Simulation summary

BiClF$_2$ [Cmcm, no. 63]; r²SCAN+rVV10; electron effective mass m$_e$* along the b direction 0.28 m₀; m$_e$*[100] 0.69 m₀; c-axis electron effective mass 5.1 m₀
ErPaMoO6 [P42nm]; r2SCAN; heat of formation -3.2 eV atom⁻¹
C$_3$H$_6$Cl$_9$N$_7$OP$_6$ [P$\bar{1}$, no. 2]; r²SCAN+rVV10; mean atomic volume 16 A^3/atom; vs lab value: volume = 16.89 Å³/atom (120 K, diffraction)
SrMgRhGe$_2$ [I$\bar{4}$m2, no. 119]; r2SCAN; Im ε$_{inter}$ at ħω = 3 eV 11; Im ε$_{inter}$ at ħω = 5 eV 7.7